DFT results

With r²SCAN, we obtain for InAuSb2 (space group Pmm2) (remark: doubtful: the cells may differ in a second way, such as a distortion that only some of them made, so their differences needn't come from the stated change; without LO-TO splitting) a top optical phonon of 142 cm⁻¹.

With PET-MAD-S 1.6 (machine-learned potential), we obtain for GaAl3As2P2 (space group P3m1) (remark: without LO-TO splitting) a top optical phonon of 445 cm⁻¹.

Calculations on ordered ZnS0.75Te0.25 (space group P3m1) with r²SCAN (remark: without LO-TO splitting) yield a top optical phonon of 336 cm⁻¹.

Calculations on NbFeAs (space group F-43m) with PET-OMat-S+D3(BJ) (machine-learned potential) (remark: without LO-TO splitting) yield a top optical phonon of 307 cm⁻¹.

As measured, MoSi2 (I4/mmm) has a highest zone-centre phonon of 440 cm⁻¹ (Raman scattering). With PET-OMat-S+D3(BJ) (machine-learned potential), we obtain for β-MoSi2 (space group P6222) (remark: without LO-TO splitting) a top optical phonon of 433 cm⁻¹.

Calculations on Sr3PbSe4 (space group Pmmm) with PBEsol (remark: without LO-TO splitting) yield a top optical phonon of 156 cm⁻¹.

With r²SCAN, we obtain for ScGaAl2N4 (space group Cmmm) (remark: without LO-TO splitting) a top optical phonon of 763 cm⁻¹.

Calculations on InGaAl2P4 (space group Amm2) with PBEsol (remark: without LO-TO splitting) yield a top optical phonon of 433 cm⁻¹.

With r2SCAN+rVV10, we obtain for Sn3SSe2Te3 (space group P3m1) (lattice parameters set to Pt3SSe2Te3 values) (remark: without LO-TO splitting) a top optical phonon of 285 cm⁻¹.

Calculations on Pd4Ga (space group Cmmm) with PBEsol (remark: without LO-TO splitting) yield a top optical phonon of 247 cm⁻¹.

Calculations on Li2CdSnBr6 (space group R3) (-1.5% biaxial strain in the (10-10) plane) with PBEsol (remark: without LO-TO splitting) yield a top optical phonon of 252 cm⁻¹.

With optPBE-vdW, we obtain for HfSn2S6 (space group R-3) (remark: without LO-TO splitting) a top optical phonon of 314 cm⁻¹.